{"compound": "SrIrO3", "space_group": "R-3c", "method": "HSE06", "computed band gap [eV]": 0.44, "experiment": "SrIrO3 (Pnma): band gap 0 eV (a metal, no gap)"}